Computed values

When bulk Bi2Se2Te (alloy, R-3m) is measured, the band gap is 0.25 eV (ARPES at 10-80 K). Calculations on a sheet of skippenite (Bi2Se2Te) in R-3m, No. 166 (3L) with PBE0@PBE yield a computed E_gap of 1.60 eV.
When In0.5Al0.5N (alloy, wurtzite, P63mc) is measured, the optical gap is 2.56 eV (film, sputtered on sapphire, degenerate n-type 10^20-10^21 cm-3, Burstein-Moss shifted). Calculations on the (11-20) surface of rhombohedral ordered In0.5Al0.5N in R3m, No. 160 (thickness t = 5.0 Å) with r2SCAN yield a computed E_gap of 0.77 eV.
In the lab, bulk InTe (I4/mcm) shows a band gap of 0.22 eV (polycrystal, optical absorption). Calculations on the (010) surface of monoclinic InTe in C2/m, No. 12 (thickness t = 8.8 Å) with PBEsol yield a computed E_gap of 0.51 eV.
With LDA, we obtain for tetragonal ordered Hf0.5Zr0.5SiO4 in I-4m2, No. 119 a computed E_gap of 4.88 eV.
With HSE06, we obtain for the (11-20) surface of rhombohedral SrEuAsI in R3m, No. 160 (thickness t = 4.5 Å) a computed E_gap of 1.66 eV.
Calculations on rhombohedral Sb3Se8 in R-3, No. 148 with PBE (remark: doubtful: it relaxed to a cell whose proportions differ from the given one's by over 8%) yield a computed E_gap of 0.00 eV.
Measurements on TiSrO3 (cubic perovskite, Pm-3m) find a band gap of 3.3 eV (indirect, approximate). With PBE, we obtain for rhombohedral TiSrO3 in R3m, No. 160 a computed E_gap of 1.97 eV.
Experiment gives MoSSe (P3m1) an optical gap of 1.78 eV (film, 1 layer, 0 K, photoluminescence of the neutral exciton). Calculations on trigonal MoSSe in P-3m1, No. 164 with PBE+D3(BJ) yield a computed E_gap of 0.55 eV.
Calculations on a (10-10) film of GaN (~8 Å thick, outermost Ga replaced by Al) with PBEsol yield a computed E_gap of 1.80 eV.
With PBE, we obtain for a sheet of Hf3S3TeSe2 a computed E_gap of 0.56 eV.
Calculations on orthorhombic ordered Sc0.6Al0.2In0.2N in Cmcm, No. 63 with PBE yield a computed E_gap of 0.51 eV.
With LDA, we obtain for the (100) surface of orthorhombic CoFe3 in Pmma, No. 51 (thickness t = 7.9 Å) a computed E_gap of 0.00 eV.
With HSE06, we obtain for orthorhombic Mg6SiGe2 in Immm, No. 71 a computed E_gap of 0.54 eV.
Calculations on a sheet of monoclinic BiSbTe3 in P2/m, No. 10 (2L) with LDA yield a computed E_gap of 0.41 eV.
Experiment gives bulk Ag (Fm-3m) a band gap of 0 eV (a metal, no gap). With PBEsol, we obtain for the (10-10) surface of 4H-Ag in P63/mmc, No. 194 (thickness t = 5.1 Å) a computed E_gap of 0.00 eV.
In experiments on Ga0.75Al0.25N (alloy, amorphous), the optical gap is 4.1 eV (film, from transmission cutoff near 300 nm, UV-visible transmission). Calculations on the (010) surface of monoclinic ordered Ga0.75Al0.25N in Cm, No. 8 (thickness t = 8.0 Å) with r2SCAN yield a computed E_gap of 2.29 eV.
Calculations on a (11-20) film of PtLi (~8 Å thick) with HSE06 yield a computed E_gap of 0.00 eV.
Calculations on trigonal ordered Al0.5Ga0.5Te0.5Se0.5 in P3m1, No. 156 with LDA yield a computed E_gap of 0.61 eV.
When InP (P63mc) is measured, the band gap is 1.42 eV (nanostructure, 300 K, photoluminescence). Calculations on wurtzite InP with HSE06 yield a computed E_gap of 1.57 eV.
Calculations on a (11-20) film of HgCdSe2 (about 9 Å thick, with Te for the outermost Se) with HSE03 yield a computed E_gap of 1.72 eV.
Calculations on the (001) surface of TiGe2O6 in C2 (11.6 Å film) with PBEsol yield a computed E_gap of 3.43 eV.
When Mg0.5Zn0.5O (alloy) is measured, the band gap is 4.5 eV (film, metastable solid solution). With HSE06@PBE, we obtain for the (11-20) surface of hexagonal ordered Mg0.5Zn0.5O in P-6m2, No. 187 (thickness t = 3.5 Å) a computed E_gap of 3.10 eV.
With PBE0, we obtain for orthorhombic ordered In0.6Ga0.4As in Imm2, No. 44 a computed E_gap of 1.22 eV.
Calculations on orthorhombic MnTiSrBaO6 in Pmmm, No. 47 with rSCAN yield a computed E_gap of 0.24 eV.